Simulation summary

With r²SCAN, we obtain for cerium copper germanide (CeCu2Ge2) [I4/mmm] a calculated bandgap of 0.0 eV. Experimentally, it has a band gap of 0 eV (a metal, no gap).
With evGW0, we obtain for double perovskite NbInBa2O6 a calculated bandgap of 5.8 eV.
Calculations on tin oxide (Sn3O4) [P2_1/c] with HSE yield a calculated bandgap of 2.5 eV. When Sn3O4 (P21/c) is measured, the band gap is 2.46 eV (powder, nanostructure, UV-vis diffuse reflectance).
Calculations on barium copper hafnium selenide (Ba2Cu2HfSe5) [C2/m] with HSE yield a calculated bandgap of 0.8 eV.
With r2SCAN+U, we obtain for lanthanum magnesium nickel oxide (La2MgNiO6) [R-3] a calculated bandgap of 1.6 eV.
With G0W0 with spin-orbit coupling, we obtain for CdAg2SiTe2Se2 [C2] a calculated bandgap of 1.3 eV.